DFT results

| crystal | symmetry | case | functional | volume per atom [Å³/atom] | observed |
|---|---|---|---|---|---|
| WHf3S4Se4 | R3m | - | GGA-PBEsol | 21.9 | - |
| ordered Ba2Sr0.5Ca0.5NBi | Cmmm | - | SevenNet-0 (machine-learned potential) | 32.8 | - |
| Hf4WSe5Te5 | P3m1 | - | rev-vdW-DF2 | 26.3 | - |
| Ge2N2O | Imm2 | biaxially strained by -1% in the (100) plane | r²SCAN+rVV10 | 13.3 | unstrained Ge2N2O (Cmc21): volume = 13.68 Å³/atom (diffraction) |
| HfTaTi2O8 | C2/m | - | CHGNet 0.3.0 (machine-learned potential) | 11.6 | - |
| ordered LaPdAl0.5In0.5Ga2 | Pmm2 | - | HISS+SOC | 20.7 | - |
| TiCoNi2Ge2 | P4mm | - | r²SCAN | 13.3 | - |
| Ti3TaCo4Al4 | Pmm2 | biaxially strained by +1% in the (001) plane | GGA-PBEsol | 13.6 | - |
| ScTaFeGe2 | C2/m | - | r²SCAN+rVV10 | 15.5 | - |
| AuCu3-type UIr3 | - | - | GGA-PBEsol | 16.0 | volume = 16.28 Å³/atom (diffraction) |
| U2PN2 | I4/mmm | - | BEEF-vdW | 16.6 | - |
| ScTaS4 | P2/m | - | r²SCAN+D3(BJ) | 21.1 | - |
| Zr3SSe3Te2 | P3m1 | biaxially strained by +1.2% in the (0001) plane | rev-vdW-DF2 | 27.0 | - |
| TiRhCoCd | F-43m | - | HISS | 14.2 | - |
| BeHg3TeSe3 | Cm | - | GGA-PBEsol | 26.9 | - |
| Sn2PtS6 | C2/m | - | optPBE-vdW | 22.8 | - |
| Al3NiRu | P3m1 | - | HSE06 | 14.5 | - |
| POI3 | Pmn21 | uniaxial strain ∥ [001]: +1.5% | PET-MAD-S 1.6+D3(BJ) (machine-learned potential) | 37.2 | - |
| Y3NiZn2Al3 | P-62m | - | r²SCAN | 19.5 | - |
| ordered AuInS1.5Te0.5 | C2 | - | r²SCAN | 26.8 | - |
| MgIr2Sn2 | P4/nmm | - | GGA-PBEsol | 20.1 | - |
| Cu7Ni | Fm-3m | - | PET-OMat-S (machine-learned potential) | 11.6 | - |
| NbVCo6 | P-6m2 | - | GGA-PBEsol | 11.0 | - |
| Co8Fe4AlSi3 | Pm-3m | +1.5% biaxial strain in the (001) plane | PET-OMat-S (machine-learned potential) | 11.3 | - |